Simulation summary

| crystal | symmetry | case | experiment | method | result |
|---|---|---|---|---|---|
| CsHgBr3 | P3121 | (02-21) surface | - | r2SCAN+rVV10 | surface energy 0.22 J/m² |
| La₃BiO₆ | C2/m | - | - | r2SCAN | bulk modulus 102 GPa |
| Ca2Ti3O8 | C2/m | temperature: 300 | - | PBEsol | lattice thermal conductivity along c at 300 K by the Boltzmann equation in PBEsol 3.40 W/(m K) |
| Pd4Au3 | R-3m | - | - | Meep, on r2SCAN | wire-grid extinction ratio at 365 nm 20.8 dB; wire-grid transmittance at 365 nm 65 % |
| InGa₃O₆ | Cm | - | - | r2SCAN | lattice thermal conductivity along a at 300 K by the Boltzmann equation in r2SCAN 3.45 W/(m K); lattice thermal conductivity along b at 300 K by the Boltzmann equation in r2SCAN 5.80 W/(m K); lattice thermal conductivity along c at 300 K by the Boltzmann equation in r2SCAN 2.26 W/(m K); free path beyond which half of the heat is carried at 300 K by the Boltzmann equation in r2SCAN 12.1 nm; mean lattice thermal conductivity with one isotope of each element at 300 K by the Boltzmann equation in r2SCAN 3.96 W/(m K); share of the heat-carrying phonons' scattering that is by four-phonon collisions at 300 K by the Boltzmann equation in r2SCAN 12.0 % |
| Y₄IrTe | Pnma | - | - | r2SCAN | spin polarisation of the current, negative for the minority spin 39 %; lowest plasma frequency of any direction 0.87 eV; highest plasma frequency of any direction 2.40 eV; resistivity times mean free path 42.5 10⁻¹⁶ Ω m²; resistivity times mean free path, along the best axis 20.9 10⁻¹⁶ Ω m²; resistivity times mean free path, along the worst axis 110.9 10⁻¹⁶ Ω m² |
| 2H-CuAlO₂ | - | - | volume 9.99 Å³/atom (diffraction) | HSE06 | volume 10.0 Å³ per atom |
| triclinic Mn₄Al₁₁ | - | (001) slab | - | r2SCAN | surface energy 1.36 J/m² |